1. V₂Ti₂C₃P (P6₃/mmc, no. 194): DFT-r2SCAN crystal density 5.20 g cm⁻³, E_coh 6.49 eV per atom, DOS(EF) 0.54 per eV per atom
2. Tl2AgTaS4 (Fddd): r2SCAN+rVV10 crystal density 6.42 g cm⁻³, formation energy with respect to competing phases 11 meV per atom, E_coh 4.28 eV per atom
3. CuRb₂F₆ (I4/mmm, no. 139): DFT-r2SCAN (remark: the magnetic order is undecided) magnetic moment 0.1 μ_B/atom
4. VBeCaN₃ (P2₁, no. 4): DFT-r2SCAN bulk modulus (K) 149 GPa, shear elastic modulus 69 GPa, Young's modulus E 180 GPa
5. AlN₉ (R-3, no. 148): DFT-r2SCAN optical dielectric constant calculated with r2SCAN 2.19
6. Li2MgZnAs2 (P-4m2): DFT-r2SCAN ΔHf -0.7 eV per atom
7. chalcopyrite AgInSe2 (I-42d): r2SCAN+rVV10 mean atomic volume 28 Å^3/atom; vs observed: volume = 27.27 Å³/atom (diffraction)
8. Zr₂NaAsTe₂ (R-3m, no. 166): r2SCAN+rVV10 crystal density 5.95 g cm⁻³, formation energy with respect to competing phases -46 meV per atom, E_coh 4.77 eV per atom, DOS(EF) 0.30 per eV per atom
9. YLaCI₂ (R3m, no. 160): BEEF-vdW magnetic moment 0.0 μ_B/atom
10. perovskite PdRbF₃: DFT-HSE06 calculated VBM–CBM gap 3.6 eV
11. SnHfSe₂S (Pnma, no. 62): HSE06+D3 magnetic moment 0.0 μ_B/atom
12. RhCoGe (Cmcm, no. 63): DFT-r2SCAN crystal density 9.92 g cm⁻³, formation energy with respect to competing phases 112 meV per atom, E_coh 4.94 eV per atom, DOS(EF) 0.56 per eV per atom
13. Rh₃Sc₅S₁₂ (P-1, no. 2): DFT-HSE06 calculated minimum vertical gap between the valence and conduction bands 1.97 eV
14. AgK₃Te₅ (Amm2, no. 38): r2SCAN+rVV10 magnetic moment 0.0 μ_B/atom
15. Al₃Be₅B₄ (P-4m2, no. 115): DFT-PBE mean atomic volume 10 Å^3/atom
16. Bi₄IrI₂ (I4/m, no. 87): r2SCAN+rVV10 magnetic moment 0.0 μ_B/atom